Computed values

Mo2SSeTe2, neutral Se vacancy in a sheet, 36-atom cell by r2SCAN+D3(BJ) (remark: doubtful) => ionization energy 5.3 eV
CaLaN4 (C2), neutral H interstitial, 24-atom cell, from the pure elements by PET-OMat-S (machine-learned potential) => defect formation energy 0.4 eV
cubic MgYAu2 (Fm-3m, #225), Ni_Au, substitution level 1/16 by GGA-PBEsol => substitution energy 1.3 eV
orthorhombic PdRb2O2 (Cmc21), K atom occupying a Rb lattice site (4-fold site), 1 of 12 replaced by SCAN (remark: doubtful: it includes the strain energy of another functional's geometry) => substitution energy -0.2 eV
trigonal P (phosphorus) (P-3m1, #164) by HSEsol => calculated band gap 0.0 eV; vs lab value: P (black phosphorus, Cmce): band gap 0.34 eV (single crystal, literature experiment)
CaPtAs (Pmc21), Sc substituting for Ca (next to 4 As and 6 Pt), 1 in 8 by MS1 (remark: doubtful: it includes the strain energy of another functional's geometry) => substitution energy 0.0 eV
orthorhombic CoNa2Se2 (Ibam), neutral Co on the Na site, 30-atom simulation cell by HSE (remark: not the ground state) => net spin moment of the cell 20 μB, largest spin moment on one atom 2.489 μB
SrLaGa2 (P21/m), (010) surface, 8.7 Å film by HSE12s => work function 2.8 eV
monoclinic CrPt2Al4 (C2/m, #12) by GGA-PBEsol => density of states within about 0.4 eV of the Fermi level 0.237 states/eV per atom, largest spin moment on one atom 2.827 μB
tetragonal Ba2AgO4 (001) surface (I4/mmm, #139), slab thickness = 12.9 Å by HSE => work function 3.7 eV
TaW4Mo3 (Pmmm), Re substituting for Mo (site 1 of 2), 1 in 12 by HSE => substitution energy -0.2 eV
tetragonal Sc4TiN4 (I4/m, #87) by PET-OMat-S (machine-learned potential) (remark: without LO-TO splitting) => top optical phonon 582 cm-1